DFT results

When Ni4Au2Si7 (C2/m, no. 12) is calculated with r²SCAN, the G is 73 GPa and the E-modulus is 192 GPa.
We ran r2SCAN+rVV10 on Sn2As2Te5 (P-3m1, no. 164) and found that its G is 27 GPa and its E-modulus is 66 GPa.
When YThPd2 (Pmc21, no. 26) is calculated with r²SCAN, the G is 24 GPa and the E-modulus is 68 GPa.
We ran r²SCAN on zeta-Nb2O5 and found that its G is 64 GPa and its E-modulus is 162 GPa. In the lab, Nb2O5 (P2/m) shows a shear modulus of 58.5 GPa (polycrystal, 295 K, sonic resonance). In the lab, Nb2O5 (phase not stated) shows a Young's modulus of 150 GPa (ceramic, 293 K, hot pressed, approximate value).
We ran r2SCAN+rVV10 on CeCoSb2 (P4/nmm, no. 129) and found that its G is 48 GPa and its E-modulus is 115 GPa.
When Ti6Al2C (P-3m1, no. 164) is calculated with r²SCAN, the G is 76 GPa and the E-modulus is 191 GPa.
When Mo2AlGe3 (P3212, no. 153) is calculated with r²SCAN, the G is 130 GPa and the E-modulus is 313 GPa.
We ran r2SCAN+U on ScGa(PO4)2 (Pmc21, no. 26) and found that its G is 46 GPa and its E-modulus is 107 GPa.
We ran r2SCAN+rVV10 on Y4InTe3 (Cmmm, no. 65) and found that its G is 32 GPa and its E-modulus is 82 GPa.
When AgBe2AlTe4 (I-4) is calculated with r2SCAN+rVV10, the G is 27 GPa and the E-modulus is 71 GPa.
We ran r²SCAN on CaAu (Cmcm, no. 63) and found that its G is 20 GPa and its E-modulus is 53 GPa.
We ran PBEsol on Ca3Au3In (Pnma, no. 62) and found that its G is 22 GPa and its E-modulus is 58 GPa.
When HfAu9 (C2/m, no. 12) is calculated with r²SCAN, the G is 29 GPa and the E-modulus is 82 GPa.
We ran r2SCAN+rVV10 on BaSb2F12 (P-1, no. 2) and found that its G is 17 GPa and its E-modulus is 43 GPa.
We ran r2SCAN+rVV10 on Cu2CdSn3S8 (R-3m, no. 166) and found that its G is 27 GPa and its E-modulus is 69 GPa.
When MgAl (P4/mmm) is calculated with r²SCAN, the G is 37 GPa and the E-modulus is 92 GPa.
We ran r2SCAN+rVV10 on GdBiTe3 (R-3m, no. 166) and found that its G is 16 GPa and its E-modulus is 39 GPa.
We ran r²SCAN on Sr2Cu2ZrS5 (C2/m) and found that its G is 34 GPa and its E-modulus is 87 GPa.
When Nb36OsSi23 (Pmm2, no. 25) is calculated with r²SCAN, the G is 119 GPa and the E-modulus is 299 GPa.
We ran r2SCAN+rVV10 on Ca3Cu4Ge4 (Immm) and found that its G is 53 GPa and its E-modulus is 130 GPa.
We ran r2SCAN+rVV10 on Cu16Hg7IrSi8Te24S8 (Cm, no. 8) and found that its G is 24 GPa and its E-modulus is 64 GPa.
We ran r2SCAN+rVV10 on IrAl31Bi16Sb16 (C2) and found that its G is 26 GPa and its E-modulus is 66 GPa.
We ran r2SCAN+rVV10 on CaDy2Te4 (P2/m, no. 10) and found that its G is 25 GPa and its E-modulus is 61 GPa.
We ran r²SCAN on Zr2Se (Pnma, no. 62) and found that its G is 60 GPa and its E-modulus is 155 GPa.